Ga7PAs5Sb (R3m)
functional: PBEsol+D3(BJ)
theoretical VBM–CBM gap: 0.0 eV

Al3CuNiRu3 (Amm2), +0.5% equibiaxial strain in (001)
functional: DFT-PBE
density of states within about 0.2 eV of the Fermi energy: 0.941 states/eV per atom
E_strain: 0.709 meV/atom
direction-averaged in-plane stress σ_ip (positive for tension): 1.759 GPa

GeSb2S4 (R3m), -1.5% equibiaxial strain in (0001)
functional: rev-vdW-DF2
theoretical min. direct gap: 0.197 eV

Sn2Cu3Ni3 (Pm), -1% [100] uniaxial strain
functional: PET-MAD-S 1.6 (machine-learned potential)
E_strain: 0.449 meV/atom
σ (uniaxial, tension positive): -1.141 GPa

Nb2ZrCN2 (P3m1)
functional: PET-OMAD-S (machine-learned potential)
E_form: -1.2 eV/atom

α-cristobalite SiO2 (P41212)
functional: DFT-PBE
relative energy E_rel (reference: P6222 structure): -9.91 meV/atom

Ge2MoCrTe6, two-dimensional structure, uniaxially strained in-plane by +1%, normal to a shortest lattice vector
functional: DFT-PBE
maximum atom-resolved spin moment: 2.929 Bohr magnetons
E_strain: 0.546 meV/atom
uniaxial stress (tension positive): 0.494 N/m

ReAsF (P-6m2)
functional: rev-vdW-DF2
remark: doubtful; without LO-TO splitting
highest optical phonon frequency at Γ: 413 cm-1

ReVS4 (P-6m2)
functional: DFT-PBE
density of states within about 0.2 eV of the Fermi energy: 0.892 states/eV per atom

ZnO (F-43m)
functional: rigid-ion Morse (force field)
cell volume per atom: 12 A^3/atom
expt.: ZnO (P63mc): volume 11.90 Å³/atom (293 K, diffraction)

Nb2Pd3Se8 (Pbam), -3.6% [100] uniaxial strain
functional: DFT-PBEsol
theoretical min. direct gap: 0.463 eV

Cu3Al (Pmmn), +1% biaxial strain in the (010) plane
functional: DFT-PBE
unit cell dimension a: 4.283 Å
b-axis lattice constant: 5.164 Å
cell length c: 4.589 Å
density ρ: 7.122 g/cm³
average nearest-neighbor distance: 2.578 Å
shortest Al nearest-neighbour distance: 2.582 Å

AlIn2P3 (P-3m1)
functional: vdW-DF-cx
remark: without LO-TO splitting
highest optical phonon frequency at Γ: 260 cm-1

CuAuO (Cmme)
functional: DFT (LDA)
theoretical VBM–CBM gap: 0.2 eV

SiS2 (Pa-3)
functional: PET-OMAD-S (machine-learned potential)
remark: doubtful: it includes the strain energy of another functional's geometry
relative energy E_rel (reference: Ibam structure): 378.8 meV/atom

PbSiP2 (R3m)
functional: DFT-PBE
remark: doubtful: it includes the strain energy of another functional's geometry
E_form: 0.0 eV/atom